Calculated properties

| Formula | Symmetry | System | Method | Remark | Result | measured |
|---|---|---|---|---|---|---|
| In3Al2P3Sb2 | R3m | - | SevenNet-0 (machine-learned potential) | - | volume 27.7 Å³/atom | - |
| TaNb3S8 | C2/m, no. 12 | - | GFN1-xTB (tight binding) | - | DOS within ~0.4 eV of E_F 0.847 states/eV per atom; Hill shear modulus 44.04 GPa; Young's modulus (Voigt–Reuss–Hill average) 111.5 GPa; Voigt-Reuss-Hill Poisson ratio ν_VRH 0.267 | - |
| ferroelectric LiTaO3 | - | +0.8% biaxial strain in the (10-10) plane | PBEsol | - | volume 10.6 Å³/atom | unstrained LiTaO3 (R3c): volume 10.57 Å³/atom (293 K, diffraction) |
| Pb4SnS5 | R-3m, no. 166 | - | HSE06 | - | volume 26.2 Å³/atom | - |
| Pb3SnSe4 | R-3m, no. 166 | -3% biaxial strain in the (0001) plane | PBEsol | without LO-TO splitting | ω_max(Γ) 163 cm⁻¹ | - |
| WS2O | P6/mmm, no. 191 | - | r2SCAN+SOC | - | DOS within ~0.4 eV of E_F 0.353 states/eV per atom | - |
| Ti3Mo2 | R-3m, no. 166 | - | LAK | - | DOS within ~0.2 eV of E_F 1.103 states/eV per atom | - |
| Li3Cr2MoO6 | C2/m, no. 12 | - | PET-OMat-S (machine-learned potential) | - | highest zone-center phonon frequency of the computed cell 588.7 cm⁻¹ | - |
| Sr2ZnO2Br2 | C2/m, no. 12 | - | r2SCAN | - | a-axis lattice constant 11.49 angstrom; lattice parameter b 4.016 angstrom; unit-cell edge length c 7.864 angstrom; ρ_calc 4.669 g/cm3; mean nearest-neighbour distance 2.365 angstrom; conventional unit-cell parameter β 122.1 ° | - |
| V2Pt3Pd | Pmm2, no. 25 | - | OFR2 | - | E_form -0.52 eV/atom | - |
| Na2MgZrTe4 | P2/m | - | LDA | - | calculated VBM–CBM gap 0.00 eV | - |
| Rb4HCl3 | Cmmm, no. 65 | at 8 GPa | r2SCAN | - | a-axis lattice constant 8.504 angstrom; lattice parameter b 11.86 angstrom; unit-cell edge length c 4.141 angstrom; ρ_calc 3.572 g/cm3; mean nearest-neighbour distance 2.881 angstrom; shortest center-to-vertex distance in the H coordination polyhedron 2.781 angstrom | - |
| NiCN2 | R-3m, no. 166 | - | r2SCAN | - | volume 9.8 Å³/atom | NiCN2 (P63/mmc): volume 9.98 Å³/atom (293 K, diffraction) |
| Fe8SbAs2P | Imm2, no. 44 | - | rev-vdW-DF2 | doubtful: it includes the strain energy of another functional's geometry | E_form -0.06 eV/atom | - |
| Pt5Sn | P-1 | - | optB88-vdW | - | DOS within ~0.4 eV of E_F 0.857 states/eV per atom | - |
| Al2Ga2P2BiSb | Pmm2 | - | r2SCAN | - | volume 25.1 Å³/atom | - |
| Cs2NaCdF6 | Fm-3m, no. 225 | - | PBEsol | - | Hill shear modulus 17.97 GPa; Young's modulus (Voigt–Reuss–Hill average) 46.37 GPa; Voigt-Reuss-Hill Poisson ratio ν_VRH 0.290; longitudinal sound velocity v_l (polycrystalline) 3.541 km s⁻¹; isotropic aggregate V_S 1.924 km s⁻¹; Debye temperature from elastic constants 245.6 K | - |
| InSb3SeTe5 | Pm, no. 6 | - | rVV10 | - | lowest optical phonon frequency at Γ (imaginary shown as negative) 22.78 cm⁻¹ | - |
| BiSbTe5 | Cm, no. 8 | -3% uniaxial strain along [010], other dimensions held | PET-MAD-S 1.6+D3(BJ) (machine-learned potential) | without LO-TO splitting | ω_max(Γ) 186 cm⁻¹ | - |
| Hf2Ni2GaSb | I-42d, no. 122 | - | HSE06 | - | calculated VBM–CBM gap 0.56 eV | - |
| MoRu3Co2 | P-6m2, no. 187 | - | PBEsol | - | volume 12.8 Å³/atom | - |
| Sn2Pb3Se6 | C2, no. 5 | - | r2SCAN+SOC | - | volume 30.4 Å³/atom | - |
| half-Heusler TiPtGe | F-43m, no. 216 | +2% uniaxial strain along [001] | DSH | - | calculated VBM–CBM gap 1.29 eV | - |
| MgCdSTe | P3m1, no. 156 | - | optPBE-vdW | - | lowest optical phonon frequency at Γ (imaginary shown as negative) 39.24 cm⁻¹ | - |